Simulation summary

trigonal La4O5 (space group P-3m1) | r2SCAN | volume per atom 19.6 Å^3/atom
Cs5LiMgPb2 (space group I-4m2) | r2SCAN | volumetric mass density 3.29 g/cm^3 | atomisation energy per atom 1.51 eV per atom
cubic KTaO3 (space group Fd-3m) | r2SCAN | volume per atom 14.8 Å^3/atom [experiment: KTaO3 (Pm-3m): volume 12.69 Å³/atom (298 K, diffraction)]
rhombohedral U3P3S (space group R3c) | r2SCAN | largest atomic magnetic moment 2.12 μ_B | saturation magnetization 0.56 T | modulus of the electron spin polarization P(EF) 100 % | energetic preference for ferromagnetism over the lowest-lying alternative ordering 67 meV per magnetic atom
cubic Zr3Ir2Al (space group Fd-3m) | PBEsol, at 300 K with vibrations | finite-temperature volume V at 300 K (DFT-PBEsol, vibrations included) 18.03 Å^3/atom
tetragonal K2ReBr6 (space group I4/m) | r2SCAN+rVV10 | volume per atom 30.3 Å^3/atom [experiment: K2ReBr6 (Fm-3m): volume 31.65 Å³/atom (diffraction)]
ThTc2Ru2B4 (space group P-4) | r2SCAN | volumetric mass density 9.74 g/cm^3 | signed distance to the hull of all other phases (positive above) 38 meV per atom | atomisation energy per atom 6.71 eV per atom | N(EF) 0.67 per eV per atom
Ac2CoMnO6 (space group Fm-3m) | r2SCAN+U fit to orders, mean field | mean-field Curie temperature from energy mapping 527 K
triclinic S3Cl (space group P-1) | r2SCAN+D4 | volumetric mass density 2.10 g/cm^3 | signed distance to the hull of all other phases (positive above) 115 meV per atom
tetragonal RbMnCrTe2 (space group I-4m2), transition: Curie | r2SCAN+rVV10 fit to orders, Monte Carlo | Curie temperature from exchange parameters fitted to energies of magnetic configurations 421 K
CeTi2O6 (space group C2/m) | r2SCAN+U | volumetric mass density 4.90 g/cm^3 | signed distance to the hull of all other phases (positive above) 7 meV per atom
triclinic NaB3O5 (space group P1) | r2SCAN | magnetic moment per atom 0.00 μB/atom
orthorhombic Ag2Se (space group Cmc21) | HSE06 | calculated electronic band gap 0.89 eV [experiment: Ag2Se (P212121): band gap 0.2 eV (polycrystal)]
orthorhombic ZrI3 (space group Pmmn) | r2SCAN+D4 | magnetic moment per atom 0.00 μB/atom
cubic ZnNiCr4S8 (space group F-43m) | r2SCAN | largest atomic magnetic moment 2.73 μ_B | saturation magnetization 0.48 T | energetic preference for ferromagnetism over the lowest-lying alternative ordering -61 meV per magnetic atom
monoclinic WMn2FeB4 (space group Pm) | r2SCAN | volumetric mass density 8.97 g/cm^3 | atomisation energy per atom 5.88 eV per atom | N(EF) 0.327 per eV per atom
CeAlGe (space group I41md) | r2SCAN | volumetric mass density 5.86 g/cm^3 | signed distance to the hull of all other phases (positive above) -69 meV per atom | atomisation energy per atom 4.55 eV per atom | N(EF) 0.16 per eV per atom
hexagonal TlMo3Se3 (space group P63/m) | PBEsol | calculated electronic band gap 0.00 eV [experiment: band gap 0 eV (a metal, no gap)]
tetragonal Ca2Ti2O5Cl2 (space group I4/mmm) | optB86b-vdW | volume per atom 15.3 Å^3/atom
Mo3B4 (space group Immm) | r2SCAN | enthalpy of formation -0.43 eV per atom
Tl2BaSnTe4 (space group I-42m) | r2SCAN+rVV10 | magnetic moment per atom 0.00 μB/atom
trigonal SrThBr6 (space group P-31c) | r2SCAN+rVV10 | volume per atom 39.0 Å^3/atom
tetragonal K3Ni2PdF9 (space group P4/mmm) | r2SCAN linear response | width of the magnon spectrum calculated by linear response 369 meV | paramagnetic Curie temperature θp from linear-response theory -570 K | spin-wave speed c from linear-response exchange parameters 60.5 km s⁻¹ | linear-response MFA antiferromagnetic transition temperature T_N 893 K
tetragonal PbAu2Se2 (space group I41/amd) | r2SCAN+rVV10 | volumetric mass density 9.88 g/cm^3 | signed distance to the hull of all other phases (positive above) 96 meV per atom | atomisation energy per atom 3.43 eV per atom
monoclinic Cr2TiS4 (space group Cm) | r2SCAN | volumetric mass density 3.91 g/cm^3 | signed distance to the hull of all other phases (positive above) 19 meV per atom | atomisation energy per atom 4.57 eV per atom | N(EF) 0.23 per eV per atom
TlInBr2 (space group Pmmn) | r2SCAN+rVV10 | enthalpy of formation -0.84 eV per atom
rhombohedral UNCl (space group R-3m) | r2SCAN+rVV10 | compression modulus 51 GPa
orthorhombic Fe2Co (space group Cmmm) | r2SCAN | volumetric mass density 8.26 g/cm^3 | signed distance to the hull of all other phases (positive above) 2 meV per atom | atomisation energy per atom 4.85 eV per atom | N(EF) 0.38 per eV per atom
hexagonal RbCuTe (space group P63/mmc) | r2SCAN | enthalpy of formation -0.69 eV per atom
SBr2 (space group I41md) | r2SCAN+rVV10 | magnetic moment per atom 0.00 μB/atom
cubic NbMnSb (space group F-43m) | PBE | volume per atom 18.5 Å^3/atom
Nd4Zn3Al (space group Im-3m) | r2SCAN | enthalpy of formation -0.34 eV per atom